Simulation summary

Within GGA-PBEsol, HfTi$_3$O$_8$ (Cm) (-1.2% biaxial strain parallel to (010)) is found to have a harmonic mean of the directional hole effective masses of 3.056 m₀, a strain energy per atom of 4.152 meV per atom and an avg. in-plane stress (+ = tension) of -4.234 GPa. Within vdW-DF-C09, Li4Fe3CoSe8 (R-3m) is found to have a total magnetic moment per atom of 0.2 Bohr magnetons per atom. HfCo$_3$Si$_4$ (Pm) was studied in MACE-MPA-0 (machine-learned potential), where its V/N equals 12 Å3/atom. SnGeO$_4$ (Cmmm) (uniaxially strained by +1.5% along [100]) was studied in GW (G0W0 from PBEsol), where its theoretical E$_g$ equals 2.0 eV. Fe$_5$B$_2$P (I4/mcm) was studied in GGA-PBEsol, where its total magnetic moment per atom equals 1.0 Bohr magnetons per atom. Experiment gives it a net moment of 1.07 μB/atom (with about 12% of the phosphorus replaced by boron, at 2 K, by magnetometry, on a single crystal). GaY$_5$N$_6$ (P$\bar{6}$m2) was studied in PET-OMat-S (machine-learned potential), where its V/N equals 16 Å3/atom. HfTiSi$_2$ (P2$_1$/m) (+0.8% biaxial strain parallel to (001)) was studied in CHGNet 0.3.0 (machine-learned potential), where its strain energy per atom equals 1.000 meV per atom and its avg. in-plane stress (+ = tension) equals 1.089 GPa. Within GGA-PBEsol, SrZrO$_3$ (Pnma) is found to have a V/N of 14 Å3/atom. Experimentally, it has a volume of 13.79 Å³/atom (diffraction). Within PBE0@PBE, RbH$_8$InN$_4$ (P4/n) (-0.75% biaxial strain parallel to (001)) is found to have a theoretical lowest direct bandgap of 4.787 eV. trigonal Te was studied in vdW-DF2 (remark: doubtful: it relaxed to a cell whose proportions differ from the given one's by over 8%), where its V/N equals 41 Å3/atom. As measured, it has a volume of 33.94 Å³/atom (diffraction). Within revTPSS, FeCS$_3$ (R$\bar{3}$c) is found to have a density of states N(E) averaged over approximately E$_F$ ± 0.2 eV of 0.228 states/eV per atom. Within GGA-PBEsol, rock-salt MgS (Fm-3m) is found to have a bulk modulus K of 79 GPa. When it is measured, the bulk modulus is 78.9 GPa (powder, high-pressure equation of state). Co$_4$HfZrSi$_4$ (C2/m) (-0.8% biaxial strain parallel to (001)) was studied in GGA-PBE, where its density of states N(E) averaged over approximately E$_F$ ± 0.2 eV equals 0.554 states/eV per atom, its strain energy per atom equals 1.949 meV per atom and its avg. in-plane stress (+ = tension) equals -2.905 GPa. Within GGA-PBEsol, TaNbB$_2$ (Amm2) ([001], [100] shear strain component = +0.75%) is found to have a density of states N(E) averaged over approximately E$_F$ ± 0.2 eV of 0.222 states/eV per atom, a ⟨v$_F$⟩ of 6.091 10⁵ m/s, a strain energy per atom of 0.414 meV per atom and a tangential stress of 1.579 GPa. Within TASK, tausonite (SrTiO$_3$) (external pressure of 3 GPa) (remark: doubtful) is found to have a harmonic mean of the directional hole effective masses of 1.171 m₀. Within HSEsol, Cu$_2$HgSnS$_4$ (I$\bar{4}$) is found to have a theoretical lowest direct bandgap of 0.467 eV. When Cu2HgSnS4 (I-42m) is measured, the optical gap is 0.9 eV (at an unstated temperature).